Calculated properties

beta-GaSe, ultrathin sheet, 3 layers | LDA+SOC | theoretical E_g^dir: 1.201 eV [observed: bulk GaSe (P63/mmc): smallest direct gap = 1.97 eV (powder, diffuse reflectance)]
zinc-blende SiGe, (110) surface, 7.9 Å film, hydrogen-capped | HSE06 | theoretical E_g^dir: 1.990 eV